Calculated properties

| compound | symmetry | case | theory | calculated bandgap energy [eV] | expt. |
|---|---|---|---|---|---|
| WMoS4 | P-6m2 | +3% biaxial strain in the (0001) plane | GW (G₀W₀@LDA) | 0.89 | unstrained WMoS4 (alloy, P63/mmc): band gap = 1.4 eV (photoluminescence at ambient conditions) |
| AlCu | R-3m | +2.4% biaxial strain in the (10-10) plane | DFT-PBEsol | 0.00 | unstrained AlCu (C2/m): band gap = 0 eV (metallic, no gap) |
| InCu7O4 | C2/m | uniaxial strain ε = -0.5% along [001] | HSE06+D4 | 1.34 | - |
| Rb2TeO3 | C2/m | -2% biaxial strain in the (010) plane | HSE06@PBE | 4.80 | - |
| BeAl2P2S | P-6m2 | - | DFT-PBE | 0.46 | - |
| Ba2SrTi3O9 | Cmmm | - | HSE03 | 2.95 | - |
| BaSrNb2O6 | Fm-3m | - | DFT (LDA) | 0.00 | - |
| Mg2CdPAs | P3m1 | +2.4% biaxial strain in (0001), no Poisson relaxation | DFT-PBE | 0.32 | - |